With HSE06 + SOC, we obtain for negative charge carriers (e⁻) in ordered Sr₀.₅Ca₀.₅HfO₃ (Imm2) a (S²σ/τ)_max at T = 300 K of 4.0 ×10¹⁰ W/(m K² s), a (S²σ/τ)_max at T = 600 K of 14 ×10¹⁰ W/(m K² s) and a (S²σ/τ)_max at T = 900 K of 31 ×10¹⁰ W/(m K² s).
With r2SCAN+rVV10, we obtain for Ga₄GeSb₂Te (I4̄2m) (for T = 300 K) a single-grain lattice thermal conductivity κl (a axis, 100 nm grain) of 6.3 W/m-K, a lattice contribution to the thermal conductivity along b within one grain of size 100 nm of 6.3 W/m-K and a phonon thermal conductivity in the c direction inside one 100 nm grain of 5.2 W/m-K.
Calculations on perovskite GeO₃Zn (Pnma) with DFT (r2SCAN) yield a root-mean-square displacement of Zn along one axis at 0 K of 0.042 Å, a root-mean-square displacement of Ge along one axis at 0 K of 0.032 Å and a root-mean-square displacement of O along one axis at 0 K of 0.053 Å.
With r2SCAN+U, we obtain for Ni₅O₁₅Sr₆ (R32) a root-mean-square displacement of Sr along one axis at 298 K of 0.085 Å, a root-mean-square displacement of Ni along one axis at 298 K of 0.066 Å and a root-mean-square displacement of O along one axis at 298 K of 0.087 Å.
With DFT (r2SCAN), we obtain for BaF₆SnZn (P3) a powder d_eff of 0.34 pm/V, a maximum SHG coefficient d for parallel pump and harmonic polarizations of 0.74 pm/V and a nonlinear optical Miller delta δM of 0.057 pm/V.
Calculations on Ba₂O₅Sc₂ (Pbam) with DFT (r2SCAN) yield an average phonon frequency of the Ba atoms of 106 cm⁻¹, an average phonon frequency of the Sc atoms of 305 cm⁻¹ and an average phonon frequency of the O atoms of 354 cm⁻¹.
Calculations on AlCaFO₄Sr₂ (Fmmm) with DFT (r2SCAN) yield a Fröhlich polaron constant α of conduction electrons of 2.64, a polaronic binding energy of a conduction electron of 150 meV, an electron-polaron mass m_pol of 0.74 mₑ and an average LO phonon energy of 55 meV.
Calculations on Ga₇Pt₃ (Im3̄m) with DFT (r2SCAN) yield a root-mean-square displacement of Pt along one axis at 298 K of 0.073 Å and a root-mean-square displacement of Ga along one axis at 298 K of 0.096 Å.
With r2SCAN and r2SCAN+rVV10, we obtain for NaInTe2 (I4/mcm) a highest LO frequency of the IR-active modes of 183 cm⁻¹.
Calculations on In₂O₃ (Pbcn) with DFT (r2SCAN) yield a Fröhlich polaron constant α of conduction electrons of 0.866, a polaronic binding energy of a conduction electron of 57 meV, an electron-polaron mass m_pol of 0.21 mₑ and an average LO phonon energy of 65 meV.
With r2SCAN+rVV10, we obtain for F₄OW (I4) an avg. on-site spring constant k of W of 992 N/m, an avg. on-site spring constant k of O of 356 N/m and an avg. on-site spring constant k of F of 199 N/m.
When TaB2 (AlB2-type hexagonal, P6/mmm) is measured, the bulk modulus is 336.3 GPa (powder, equation of state from high-pressure X-ray diffraction). With DFT (r2SCAN), we obtain for TaB2 (I41/amd) a slope of ω(P) for the highest-energy phonon of 3.9 cm-1/GPa, a Gruneisen parameter of the highest phonon mode of 1.59, a lowest mode Grüneisen constant from 50 cm-1 upwards of 1.22 and a K0 of 319 GPa.